DFT results

| compound | space group | system | measured | method | remark | result |
|---|---|---|---|---|---|---|
| CuIn₂Au₂Sb | R3m | - | - | BEEF-vdW | - | calculated VBM–CBM gap 0.00 eV |
| GaIn₄AsSb₄ | Imm2 | - | - | DFT (r2SCAN) | without LO-TO splitting | highest optical phonon frequency at Γ 209 cm⁻¹ |
| Pb4HgS3Se2 | I4mm | - | - | hybrid DFT (HSE06) | - | average volume per atom 26.8 A^3/atom |
| Rb2Cd2OSe2 | C2/m | - | - | DFT (r2SCAN) | - | hole eff. mass (directional harmonic avg.) 0.670 m0 |
| NiAlP | P6̄m2 | on the lattice of MgNiP | - | DFT (r2SCAN) | - | net spin moment 0.00 μB/atom |
| InAl3As4 | P-43m | - | - | DFT (r2SCAN) | - | wavenumber of the lowest-lying optical phonon at the Brillouin zone centre (negative if imaginary) 75.65 cm⁻¹; isotropic average of the lattice thermal conductivity tensor at 300 K 31.67 W/(m·K); orientation-averaged phonon thermal conductivity at 300 K for isotopically pure material 31.76 W/(m·K) |
| Cs2Pt3Te4 | Fmmm | - | - | DFT (r2SCAN) | - | enthalpy of formation -0.76 eV per atom |
| Al₇ZnBa₂ | P4̄m2 | - | - | DFT-PBEsol | - | average volume per atom 22.6 A^3/atom |
| Bi₂O₂Se (bismuth oxyselenide) | I4/mmm | -1.5% biaxial strain in the (110) plane | - | WC | - | strain energy 4.881 meV atom⁻¹; half-trace of the in-plane stress tensor (compression negative) -2.845 GPa |
| AlNiFeTa | F4̄3m | - | - | PET-OMat-S (machine-learned potential) | - | wavenumber of the lowest-lying optical phonon at the Brillouin zone centre (negative if imaginary) 179.9 cm⁻¹ |
| wurtzite CdS | P63mc | -2% uniaxial strain along [11-20] | - | DFT (r2SCAN) | - | mean transverse strain ε_trans 0.718 % |
| CdMgS₂ | R3m | +1.5% biaxial strain in the (0001) plane | - | DFT (r2SCAN) | - | lattice parameter a 4.141 Å; c 19.72 Å; density ρ 3.417 g/cc; mean NN distance 2.482 Å; minimum first-shell coordination distance d_min of Mg 2.445 Å; largest Mg–ligand distance in the first coordination shell 2.491 Å |
| SrAg2S2 | P-3m1 | - | - | PET-MAD-S 1.6 (machine-learned potential) | - | Hill-averaged shear modulus GH 21.71 GPa; modulus of elasticity (Hill average) 57.73 GPa; single-crystal elastic constant C11 91.53 GPa; single-crystal elastic constant C12 41.26 GPa; single-crystal elastic constant C13 39.64 GPa; single-crystal elastic constant C33 83.63 GPa |
| Pd₄Mo | I4/m | +2% biaxial strain in the (001) plane | - | DFT (r2SCAN) | without LO-TO splitting | highest optical phonon frequency at Γ 208 cm⁻¹ |
| GaRhNbLi | F4̄3m | - | - | DFT (LDA) | - | calculated minimum direct band gap 0.982 eV |
| SrCa3Ag6Ge2 | R3m | - | - | PET-MAD-S 1.6 (machine-learned potential) | - | average volume per atom 22.0 A^3/atom |
| AtCl₃ | Cmc2₁ | - | - | PET-MAD-S 1.6+D3(BJ) (machine-learned potential) | without LO-TO splitting | highest optical phonon frequency at Γ 304 cm⁻¹ |
| Zn₂Mg₂S₃Te | Amm2 | -3.6% uniaxial strain along [010] | - | DFT (LDA) | - | calculated VBM–CBM gap 1.11 eV |
| In5AlAs6 | R3 | - | - | DFT-PBEsol | - | wavenumber of the lowest-lying optical phonon at the Brillouin zone centre (negative if imaginary) 40.61 cm⁻¹ |
| Sn₂Sc₂O₇ | C2/m | - | - | hybrid DFT (HSE06) | - | average volume per atom 14.4 A^3/atom |
| Ba2CrTeO6 | Fm-3m | - | - | hybrid DFT (HSE06) | - | average volume per atom 13.5 A^3/atom |
| CuRuNb₂ | Cmmm | - | - | hybrid DFT (HSE06) | - | wavenumber of the lowest-lying optical phonon at the Brillouin zone centre (negative if imaginary) 122.5 cm⁻¹ |
| CaBaN₄ | C2 | -2% biaxial strain in the (001) plane | - | DFT-PBEsol | - | electronic DOS in a window of about ±0.2 eV centered on the Fermi energy 0.452 states/eV per atom; strain energy 3.424 meV atom⁻¹; half-trace of the in-plane stress tensor (compression negative) -1.824 GPa |
| pseudocubic Si₃P₄ | P4̄3m | - | - | DFT (LDA) | - | hole eff. mass (directional harmonic avg.) 0.296 m0 |
| AlSBr | C2/m | - | - | rVV10 | - | enthalpy of formation -1.30 eV per atom |
| HgTi | P4/nmm | - | HgTi (P4/mmm): volume 18.29 Å³/atom (diffraction) | DFT-PBEsol | - | average volume per atom 18.4 A^3/atom |
| NbW₂ | Cmcm | +2.4% biaxial strain in the (100) plane, other dimensions held | - | PET-OMAD-S (machine-learned potential) | - | strain energy 30.32 meV atom⁻¹; half-trace of the in-plane stress tensor (compression negative) 11.89 GPa |
| WZnS₄ | C2/c | - | - | rVV10 | - | calculated VBM–CBM gap 0.00 eV |
| HfVBr6 | P-31m | - | - | HSE06+D3(BJ) | - | single-crystal elastic constant C44 4.17 GPa; maximum atom-resolved spin moment 2.596 μ_B; isotropic Poisson ratio (VRH) 0.262 |
| PdYP | P6₃/mmc | - | - | hybrid DFT (HSE06) | - | wavenumber of the lowest-lying optical phonon at the Brillouin zone centre (negative if imaginary) 46.40 cm⁻¹ |
| AgI (silver(I) iodide) | P3̄m1 | - | AgI (P6mm): volume 34.45 Å³/atom (diffraction) | PBEsol+D3(BJ) | - | average volume per atom 29.0 A^3/atom |
| Ir₇Fe | Fm3̄m | at 5 GPa | - | DFT-PBEsol | not the ground state | net spin moment 0.39 μB/atom |